Simulation summary

With r2SCAN+rVV10, we obtain for ZnGaAsS in R3m a magnetization M of 0.0 μB per atom.

With AFQMC on the volume (with the RPA's size correction), we obtain for MgB4 in #62 a B_AFQMC of 160.7 GPa, an AFQMC equilibrium volume of 8.90 A^3/atom and an AFQMC volume correction of 0.2 %. In the lab, it shows a volume of 9.04 Å³/atom (diffraction).

With r2SCAN+U, we obtain for Nd2Ti2O7 in #4 a D_calc of 6.03 g cm⁻³ and a decomposition energy ΔEd (compound minus competing phases) of -31 meV per atom. As measured, Nd2Ti2O7 (P21/m) has a density of 5850 kg/m³.

Calculations on ordered Mg0.5Cd0.5S in #115 with r2SCAN+rVV10 yield a D_calc of 3.52 g cm⁻³, a decomposition energy ΔEd (compound minus competing phases) of 31 meV per atom and a cohesive energy of 3.54 eV/atom.

With r2SCAN, we obtain for Ba3Sc2O5Cl2 in #139 a shear modulus G of 41 GPa and a Young's modulus of 104 GPa.

Calculations on ScAsS in #129 with G₀W₀@HSE06 with spin-orbit coupling yield a G₀W₀ margin of the topological class of 1.11 eV.

With optB86b-vdW, we obtain for Nd2BC in C2/m (remark: 4f moments left out) a magnetization M of 0.0 μB per atom.

Calculations on Hf5ZnSb3 in #193 with r2SCAN yield a magnetization M of 0.0 μB per atom.

With r2SCAN, we obtain for LiAl5S8 in #111 a D_calc of 2.23 g cm⁻³, a decomposition energy ΔEd (compound minus competing phases) of 12 meV per atom and a cohesive energy of 4.38 eV/atom. When Li0.5Al2.5S4 (alloy, spinel, Fd-3m) is measured, the density is 2.65 g/cm³ (X-ray density).

With r2SCAN, we obtain for the (111) surface of V2RuB2 in Cmmm a work function Φ of 4.9 eV.

With r2SCAN, we obtain for V5Ge4 in Pnma a formation energy per atom of -0.3 eV/atom.

With HSE06, we obtain for CuInTeS in #24 a magnetization M of 0.0 μB per atom.